Within GGA-PBEsol, cristobalite-type boron arsenate (biaxially strained by -1.5% in the (110) plane) is found to have a lowest optical phonon at the zone centre (negative if imaginary) of 204.2 cm⁻¹, a mean electronic relative permittivity of 3.126 and a long-wavelength refractive index (mean over directions) of 1.768. Measurements on unstrained BAsO4 (tetragonal, I-4) find a refractive index of 1.68 (at 589 nm).
ordered Ta0.5Nb0.5MoP2 (space group Pmm2, no. 25) was studied in GGA-PBE, where its density equals 8.027 g/cm³, its mean distance to the nearest neighbour equals 2.495 Å, its lattice constant a equals 3.254 Å, its lattice constant b equals 3.288 Å, its lattice constant c equals 11.40 Å and its mean distance from the Nb site to its 6 nearest neighbours equals 2.513 Å.
ordered CuGa0.5Al0.5Se2 (space group I-4, no. 82) (-1% [001] uniaxial strain) was studied in GGA-PBE, where its calculated smallest direct gap equals 0.405 eV.
10H-zinc sulfide (biaxially strained by +1.5% in the (10-10) plane) was studied in PET-OMat-S (machine-learned potential), where its energy relative to the unstrained cell equals 3.585 meV/atom and its mean in-plane stress, positive in tension equals 1.896 GPa.
AgCuAl3 (space group P3m1) was studied in PET-OMat-S (machine-learned potential), where its elastic constant C44 equals 20.83 GPa.
Within GGA-PBE, Hf3NbO8 (space group Pm-3m, no. 221) (at 3 GPa) (remark: doubtful: the average over energy may be far from the value at the Fermi level itself, and can even change the other way) is found to have a density of states within about 0.4 eV of the Fermi level of 0.327 states/eV per atom.
Within r2SCAN+rVV10, MoSTe (space group R3m) (remark: doubtful: it includes the strain energy of another functional's geometry) is found to have an energy of formation of -0.61 eV per atom.
InGaN2 (space group P3m1) was studied in GGA-PBE, where its elastic Debye temperature equals 456.8 K.
Within PBE0@PBE, PtS4Sn (space group C2/m, no. 12) (biaxially strained by +1% in the (100) plane) is found to have a calculated band gap of 1.69 eV.
Within HSE, ordered CdS0.5Se0.5 (space group P-4m2, no. 115) is found to have a calculated smallest direct gap of 1.750 eV.
Within PET-MAD-S 1.6 (machine-learned potential), Cd2Hg5S7 (space group R3m) is found to have an elastic constant C44 of 10.02 GPa, a Poisson's ratio (Hill average) of 0.400, a longitudinal speed of sound in a polycrystal of 3.282 km/s, a transverse speed of sound in a polycrystal of 1.342 km/s and an elastic Debye temperature of 152.8 K.
Within GGA-PBE, FeMnNiO4 (space group Imma, no. 74) is found to have a net moment of 0.14 μB per atom.
Within r²SCAN, palladium(II) selenide (space group Fm-3m, no. 225) is found to have a density of states within about 0.2 eV of the Fermi level of 0.540 states/eV per atom and a mean Fermi velocity of 9.778 10⁵ m/s.
Within LDA, hexagonal diamond Si (space group P63/mmc) (+4.5% biaxial strain in the (0001) plane, other dimensions held) (remark: doubtful: the gap is so narrow that the bands may be inverted) is found to have a mean electron mass of 0.14 electron masses. Measurements on unstrained Si (Fd-3m) find an electron mass of 0.26 mₑ (a conductivity mass).
Within PET-OMat-S (machine-learned potential), mercury sulfide (space group P3221, no. 154) is found to have a lowest optical phonon at the zone centre (negative if imaginary) of 35.43 cm⁻¹.
Al4As5Ga2N (space group P3m1, no. 156) (with the lattice vectors of Ga2Al4NP5) was studied in GGA-PBEsol, where its mean distance to the nearest neighbour equals 2.245 Å and its mean distance from the As site to its 4 nearest neighbours equals 2.346 Å.